DFT results

When YReCo4 [F-43m] is calculated with PBEsol+DMFT, the largest paramagnetic-state d-shell local moment at long times is 0.516 μB, the largest instantaneous d-shell magnetic moment is 1.569 μB and the quasiparticle mass enhancement factor m*/mb is 1.629.
We ran vdW-DF-C09 on CdAlZn6Ca8 [#65] and found that its near-Fermi-level density of states (DOS, window half-width ≈ 0.4 eV) is 0.646 states/eV per atom.
We ran HSE06 on Gd3AlO [P-4m2] and found that its V/N is 22.0 Å^3/atom.
We ran r²SCAN on In2AgMnTe4 [#121] (+3% equibiaxial strain in (001), other strain components zero) and found that its net magnetization is 0.53 μB/atom.
When Zn3Hg2SSe4 [#160] is calculated with Stillinger-Weber (force field), the modulus of rigidity (Hill average) is 25.98 GPa, the E_Hill is 68.72 GPa, the single-crystal elastic constant C11 is 106.3 GPa, the single-crystal elastic constant C12 is 48.58 GPa, the single-crystal elastic constant C13 is 42.79 GPa and the single-crystal elastic constant C33 is 100.2 GPa.
When AuCu2GeTe4 [Ama2] is calculated with SevenNet-0 (machine-learned potential), the enthalpy of formation is -0.14 eV per atom.
We ran r²SCAN on Hg5SSeTe3 [#160] (biaxially strained by +0.8% in the (0001) plane) and found that its V/N is 32.8 Å^3/atom.
We ran GGA-PBEsol on Cu3NaS2 [#166] and found that its near-Fermi-level density of states (DOS, window half-width ≈ 0.2 eV) is 0.098 states/eV per atom.
We ran PET-OMat-S (machine-learned potential) on Co2MgCaSi2 [#164] (under 6 GPa pressure) and found that its V/N is 15.2 Å^3/atom.
When CuCo2Ca2 [#71] (120° spiral magnetic order) is calculated with GGA-PBEsol, the near-Fermi-level density of states (DOS, window half-width ≈ 0.4 eV) is 1.023 states/eV per atom, the largest atomic spin magnetic moment is 0.954 μB and the ΔE with respect to the parallel-spin start is -7.597 meV per Co atom.
We ran r²SCAN on ReCs2F2I4 [#139] (remark: doubtful) and found that its V/N is 40.0 Å^3/atom.
We ran GGA-PBEsol on Ag6InGe [Fmmm] and found that its calculated energy band gap is 0.00 eV.
We ran GGA-PBEsol on InGa4Al2As7 [R3m] (on the lattice of InGa4Al2P7) (remark: doubtful) and found that its electron band mass is 0.33 mₑ.
When C10H4N4S4 [#14] is calculated with HSE06+D3(BJ), the electron band mass is 3.03 mₑ.
When CoMn3 [#194] is calculated with rev-vdW-DF2 (remark: doubtful: it includes the strain energy of another functional's geometry), the enthalpy of formation is -0.09 eV per atom.
We ran vdW-DF on NbPt6Sn [P4/mmm] and found that its near-Fermi-level density of states (DOS, window half-width ≈ 0.2 eV) is 0.691 states/eV per atom.
When Ta3ScO9 [#62] is calculated with GGA-PBEsol (remark: without LO-TO splitting), the highest Γ-point phonon frequency is 903 1/cm.
We ran HSE06 on SnGeS4 [P-42c] (remark: doubtful) and found that its hole conductivity effective mass (directional harmonic mean) is 0.587 mₑ.
We ran rev-vdW-DF2 on Sn3Hf2S2Se8 [#156] (+4.5% equibiaxial strain in (0001), other strain components zero) (remark: doubtful: two programs disagree under rev-vdW-DF2) and found that its E_strain is 38.86 meV per atom.
When Mg3Y3RhAgZn [P-6] is calculated with MN12-SX (remark: doubtful), the near-Fermi-level density of states (DOS, window half-width ≈ 0.2 eV) is 0.634 states/eV per atom.
We ran PET-OMAD-S (machine-learned potential) on β-triberyllium dinitride (biaxially strained by +1.5% in the (0001) plane) and found that its V/N is 6.9 Å^3/atom. When unstrained Be3N2 (Ia-3) is measured, the volume is 6.75 Å³/atom (diffraction).
We ran TASK on HfCdSiO5 [#15] and found that its electron band mass is 0.51 mₑ.
When GaSnHgF6 [#143] is calculated with r2SCAN+rVV10, the enthalpy of formation is -2.27 eV per atom.
When W7Ta [#12] (uniaxial strain ε = -0.8% along [100]) is calculated with GFN1-xTB (tight binding), the V/N is 16.5 Å^3/atom.